Computed values

Q: What does HSE06+D3 give for ordered TiBr<sub>2.5</sub>I<sub>0.5</sub> in Amm2?
A: The calculated minimum direct band gap is 1.644 eV.

Q: What does rVV10 give for YAgSe<sub>2</sub> in R-3m?
A: The calculated minimum direct band gap is 2.007 eV.

Q: What does r²SCAN give for Cu<sub>4</sub>ZnCdSi<sub>2</sub>S<sub>4</sub>Se<sub>4</sub> in P1 (uniaxial strain ∥ [010]: -0.5%)?
A: The cell volume per atom is 20.0 A^3/atom.

Q: What does HSE give for corundum-type gallium oxide?
A: The calculated band-gap energy is 4.55 eV.
In experiments on it, the band gap is 5.1 eV (α, corundum).

Q: What does LDA give for SrMnIn<sub>3</sub> in Pm-3m?
A: The total magnetic moment per atom is 0.00 μB per atom.

Q: What does r²SCAN give for Sc2InS in R-3m (+1.5% uniaxial strain along [1-100])?
A: The density of states within about 0.2 eV of the Fermi energy is 0.486 states/eV per atom, the Fermi velocity averaged over the Fermi surface is 4.019 10⁵ m/s, the elastic strain energy is 1.410 meV/atom and the axial stress under uniaxial loading (tensile positive) is 1.384 GPa.

Task: estimate the r2SCAN+rVV10 result for ilmenite-type MgGeO3 in R-3 (+1% uniaxial strain along [0001]).
Answer: m<sub>h</sub>* (harmonic average over directions) 1.759 m₀

Task: estimate the rVV10 result for C2H4O2SSe in Pc (-3% uniaxial strain along [010]).
Answer: cell volume per atom 11.5 A^3/atom
In the lab, unstrained C2H4O2SSe (Pc) shows a volume of 11.87 Å³/atom (173 K, diffraction).

Q: What does GGA-PBEsol give for CuZnGa<sub>2</sub> in Cmcm (biaxially strained by -2% in the (010) plane)?
A: The calculated band-gap energy is 0.00 eV.

Task: estimate the r2SCAN+rVV10 result for TiNiPt2AlGa in Pmm2 (Pmm2 order with 50% unlike pairs).
Answer: calculated band-gap energy 0.00 eV

Task: estimate the r²SCAN result for Co<sub>2</sub>Ni<sub>2</sub>AgAl<sub>5</sub> in P2/m.
Answer: smallest first-neighbour distance of aluminum 2.429 angstrom and maximum distance from Al to its first-shell neighbors 3.108 angstrom

Task: estimate the GGA-PBEsol result for Rb2Pt3S4 in Fmmm (-2% biaxial strain in the (001) plane).
Answer: lowest zone-center optical phonon frequency (negative if imaginary) 55.70 cm⁻¹, mean clamped-ion dielectric constant 6.441 and orientationally averaged refractive index in the long-wavelength limit 2.538

Task: estimate the PET-OMat-S (machine-learned potential) result for TiIr in Pm-3m.
Answer: formation energy from the elements -0.79 eV per atom

Q: What does GGA-PBEsol give for K2MnFCl4 in P4/mmm?
A: The cell volume per atom is 24.6 A^3/atom.

Q: What does SevenNet-l3i5 (machine-learned potential) give for Fe9CoPt2 in C2/m (remark: without LO-TO splitting)?
A: The highest phonon wavenumber at q = 0 (without LO–TO splitting) is 271 cm⁻¹.

Q: What does r²SCAN give for TaRu in Imma?
A: The mass per unit volume is 14.69 g/cm3, the mean NN distance is 2.686 angstrom, the unit cell dimension a is 3.136 angstrom, the lattice parameter b is 4.395 angstrom, the lattice parameter c is 9.254 angstrom and the average nearest-neighbor distance at the 8-coordinate Ta site is 2.725 angstrom.
As measured, TaRu (L1_0, P4/mmm) has a density of 14.83 g/cm³.

Task: estimate the HSE06+D3(BJ) result for C<sub>6</sub>H<sub>4</sub>ClNO<sub>2</sub> in P1.
Answer: cell volume per atom 11.2 A^3/atom
When C6H4ClNO2 (P1) is measured, the volume is 11.08 Å³/atom (90 K, diffraction).

Task: estimate the r2SCAN+rVV10 result for Mg<sub>2</sub>Ge<sub>3</sub>ZnS<sub>6</sub> in P2/m (6 GPa).
Answer: density of states within about 0.4 eV of the Fermi energy 0.047 states/eV per atom

Task: estimate the rSCAN result for Sc2YSe in R3m (remark: doubtful: it includes the strain energy of another functional's geometry).
Answer: formation energy from the elements -0.86 eV per atom

Task: estimate the GGA-PBEsol result for Mn<sub>5</sub>In in Cmmm.
Answer: cell volume per atom 12.3 A^3/atom

Task: estimate the MS-PBEl result for ErV<sub>2</sub> in P6/mmm.
Answer: cell volume per atom 18.0 A^3/atom

Task: estimate the HSE result for SrCu<sub>2</sub>SiS<sub>4</sub> in P-42c (3 GPa).
Answer: calculated minimum direct band gap 2.080 eV
Experiment gives SrCu2SiS4 (P31) at ambient pressure a smallest direct gap of 3.4 eV (powder, diffuse reflectance).

Q: What does HSE give for TaW<sub>2</sub> in Fd-3m?
A: The density of states within about 0.2 eV of the Fermi energy is 0.531 states/eV per atom, the shear modulus (VRH average) is 105.8 GPa, the modulus of elasticity (Hill average) is 281.8 GPa, the stiffness matrix element C11 is 385.5 GPa, the stiffness matrix element C12 is 225.6 GPa and the stiffness matrix element C44 is 127.6 GPa.

Task: estimate the GGA-PBEsol result for AgPd<sub>4</sub>Sn in F-43m (with the lattice vectors of AgCu<sub>4</sub>Sn).
Answer: isotropic Poisson ratio (VRH) 0.401, longitudinal sound velocity v<sub>l</sub> (polycrystalline) 5.914 km s⁻¹, v<sub>t</sub> (polycrystal) 2.406 km s⁻¹ and θ<sub>D</sub> from elastic constants 336.9 K